Calculated properties

| Formula | Symmetry | System | Theory | Remark | Result | lab value |
|---|---|---|---|---|---|---|
| C5Ti8 | R-3m | O-on-C substitution (O_C) (site 2 of 3), 1 out of 10 | DFT-r2SCAN | - | density of states within about 0.4 eV of the Fermi level 0.444 states/eV per atom | - |
| SnSi3C4 | P-43m | neutral Sn-on-Si antisite, 64-atom cell | DFT-r2SCAN | - | mean outward shift of the defect site's first shell of neighbours 0.212 Å; largest shift of a host atom 0.212 Å | - |
| Al3BN4 | P-42m | Si-on-Al substitution (Si_Al) (site 2 of 2), doped at 1 in 12, biaxially strained by +2.4% in the (001) plane | PBE+D4 | - | computed widest gap near the Fermi level 2.382 eV; computed gap between filled and empty levels 0.000 eV | - |
| ordered W0.5Mo0.5Te2 | Cm | sheet, 2 monolayers | PBE+D3(BJ) | - | cleavage energy 0.61 J/m² | - |
| wurtzite GaN(10-10) surface | P63mc | thickness t = 8.3 Å | DFT-PBEsol | - | electron affinity 4.08 eV | electron affinity 4.06 eV ((10-10) face, scanning tunnelling spectroscopy in vacuum) |
| BiClTe | P63mc | neutral Bi antisite on the Te site (Bi_Te), -1% biaxial epitaxial strain on (0001) (ordered-phase indexing), 24-atom simulation cell | PBEsol+D3 | doubtful | net spin moment of the cell 0.444 μB; largest spin moment on one atom 0.192 μB | - |
| rock salt AlN(0 0 1) surface | - | thickness t = 4.0 Å | DFT-PBE | doubtful: it includes the strain energy of another functional's geometry | surface energy 1.24 J/m² | - |
| NbMoS4 | Pmma | - | DFT (LDA) | doubtful | density of states within about 0.4 eV of the Fermi level 0.454 states/eV per atom | - |
| ordered Cd0.375Zn0.625S | Pm | - | PET-OMat-S (machine-learned potential) | - | shear modulus (Hill average) 25.28 GPa; Young's modulus (Hill average) 66.69 GPa; highest zone-centre vibration of the computed cell 317.5 cm⁻¹; Poisson's ratio (Hill average) 0.319; longitudinal speed of sound in a polycrystal 4.714 km/s; transverse speed of sound in a polycrystal 2.430 km/s | - |
| ordered Sn0.875Ge0.125 | P-43m | Ga-on-Ge substitution (Ga_Ge), 1 out of 4 | PET-MAD-S 1.6 (machine-learned potential) | - | substitution energy -0.09 eV | - |
| ordered MoTe0.75S1.25 | Cm | Sc-on-Mo substitution (Sc_Mo) (next to 4 S and 2 Te), 12.5% Sc-doped | r2SCAN+D3(BJ) | doubtful: the moment doesn't fit the electron count, so bands are partly filled on this k-mesh | net spin moment of the cell 0.540 μB; largest spin moment on one atom 0.153 μB | - |
| MnP-type GeRh(1 0 0) surface | - | thickness t = 5.7 Å | DFT-PBEsol | doubtful | work function 4.85 eV | - |
| InN | - | (11-20) film, thickness ≈ 7 Å, Sc substituted for the outermost In | DFT-r2SCAN | - | ionization potential 3.87 eV | - |
| Mo2Si6W | C222 | neutral Si antisite on the W site (Si_W), supercell of 36 atoms | DFT-PBEsol | - | mean outward shift of the defect site's first shell of neighbours -0.011 Å; largest shift of a host atom 0.044 Å | - |
| Bi2Ga4PSb | I-42m | - | DFT-PBEsol | - | lattice constant a 6.031 Å; lattice constant c 12.12 Å; density 6.403 g/cm³; mean distance to the nearest neighbour 2.510 Å; mean distance from Ga to its 4 nearest neighbours 2.621 Å | - |
| BiSbSe3 | R3m | neutral Bi-on-Sb antisite, under -0.5% of biaxial strain in the (0001) plane, 35-atom cell | PBE0 | - | computed widest gap near the Fermi level 0.938 eV; computed gap between filled and empty levels 0.938 eV | - |
| tausonite (O3SrTi) | - | Pb-on-Sr substitution (Pb_Sr), 1 out of 7 | WC | doubtful: it includes the strain energy of another functional's geometry | substitution energy 4.67 eV | - |
| Ga2InO6Sc(10-10) surface | P-3m1 | thickness t = 11.5 Å | PBE+rVV10L | - | ionization potential 6.40 eV | - |
| PdNiGaAs | Pmn21 | Pt substituting for Pd, 1 in 8 | DFT-PBEsol | - | substitution energy -0.06 eV | - |
| 1T-PdTe2 | - | - | DFT-PBEsol | - | volume 23.9 Å³ per atom | volume 23.90 Å³/atom (113 K, diffraction) |
| Ca2SnO4 | Pbam | (010) surface, 9.7 Å film | DFT-PBEsol | - | computed band gap 2.71 eV | bulk Ca2SnO4 (Pbam): band gap 5.05 eV |
| InN3Sc2(0 1 0) surface | Immm | thickness t = 9.1 Å | PET-MAD-S 1.6 (machine-learned potential) | - | surface energy 1.21 J/m² | - |
| Al2Si2Sr(10-11) surface | P-3m1 | thickness t = 6.5 Å | DFT-PBEsol | doubtful: it includes the strain energy of another functional's geometry | surface energy 1.02 J/m² | - |
| AuGaSeTe | R3m | - | PET-OMAD-S (machine-learned potential) | - | volume 27.2 Å³ per atom | - |
| Li2MnO2F | Cc | (010) surface, 4.4 Å film | DFT-PBEsol | - | net magnetic moment 0.67 μB per atom | - |
| Ga2NP(1 0 0) surface | Pmn21 | thickness t = 5.2 Å | PBE+D4 | - | computed band gap 1.56 eV | - |
| ordered CdS0.25Se0.75 | R3m | Au-on-Cd substitution (Au_Cd) (site 3 of 4), 6.25% Au-doped | DFT-PBEsol | doubtful: the moment doesn't fit the electron count, so bands are partly filled on this k-mesh | net spin moment of the cell 0.553 μB; largest spin moment on one atom 0.120 μB | - |
| ferroelectric orthorhombic HfO2(1 0 0) surface | - | thickness t = 7.8 Å | DFT-r2SCAN | doubtful: it includes the strain energy of another functional's geometry | surface energy 1.55 J/m² | - |
| MoN3W2 | P-6m2 | Sb-on-W substitution (Sb_W), 1 out of 8 | DFT-PBE | - | density of states within about 0.4 eV of the Fermi level 0.313 states/eV per atom | - |
| AlIn3P2Sb2 | Fmm2 | - | PET-MAD-S 1.6 (machine-learned potential) | - | bulk modulus 55 GPa | - |
| C3Ta2Zr | Immm | - | DFT-PBE | - | volume 11.7 Å³ per atom | - |
| CdSnO3 | Pnma | (001) surface, 11.1 Å film | DFT-PBE | - | computed smallest direct gap 0.783 eV | bulk CdSnO3 (Pnma): optical gap 3.0 eV (at an unstated temperature) |